Simulation summary

compound	symmetry	case	theory	calculated VBM–CBM gap [eV]	measured
Pb2BiSb3O6S6	P1, no. 1	-	HSE06@PBE	1.33	-
Zr2Si	I4/mcm	(101) surface, 8.2 Å film	RPBE	0.00	bulk Zr2Si (tetragonal, I4/mcm): band gap = 0 eV (metallic, no gap)
double perovskite Ba2YNbO6(110) surface	-	11.9 Å film	HSE06@PBE	3.96	bulk Ba2YNbO6 (Fm-3m): band gap = 3.8 eV (powder, diffuse reflectance)
MoSn2S6	C2/m, no. 12	-	r²SCAN+rVV10	0.00	-
Al2Cu	Cmcm, no. 63	-	DFT-PBE	0.00	Al2Cu (Al2Cu type, I4/mcm): band gap = 0 eV (a metal, no gap)
Bi4SSe5	C2/m	-	HSE06@PBE	0.52	-
Ta2AsP(100) surface	Imm2, no. 44	5.0 Å film	DFT-PBE	0.00	-
RuCuAl(110) surface	F-43m, no. 216	9.9 Å film	DFT-r2SCAN	0.00	-
AlNO4	I-4, no. 82	-	PBE0@PBE	8.56	-
brownmillerite Sr2In2O5	Ima2, no. 46	-	HSE06@PBE	2.19	-
Zr2TiSe6	C2/m, no. 12	free-standing 2D crystal, 2 layers	rev-vdW-DF2	0.00	-
ZnSe	-	thin film exposing the (110) face, about 12 Å thick, with S for the outermost Se	WC	1.51	-
VN	-	thin film exposing the (11-20) face, about 8 Å thick, with Ti for the outermost V	DFT-PBEsol	0.00	-
GeGa2Te4	R3m	sheet, 1 layer	vdW-DF-C09	0.00	-
InAl2N3	Cm, no. 8	-	PBE0@PBE	3.61	-
Ba2SrCo3O6	C2	-	DFT (LDA)	0.00	-
Cd4TeSe3	P-43m, no. 215	-	vdW-DF-cx	0.57	-
HgZn2Se3(100) surface	Imm2, no. 44	6.1 Å film	HSE06@PBE	2.34	-
TiGeSi	F222	(110) surface, 4.2 Å film	DFT-PBE	0.00	-
α-CsHF2(100) surface	-	12.2 Å film	DFT-r2SCAN	7.25	-
La2O2Te	I4/mmm, no. 139	-	r²SCAN+rVV10	2.49	-
ferroelectric LiTaO3	-	-	PBE0@PBE	6.39	band gap = 4.7 eV
InAl2N2As(11-20) surface	P3m1, no. 156	8.7 Å film	DFT-PBEsol	0.00	-
FeB-type TiSi(100) surface	-	13.1 Å film	BLYP	0.00	bulk TiSi (Pnma): band gap = 0 eV (metallic, no gap)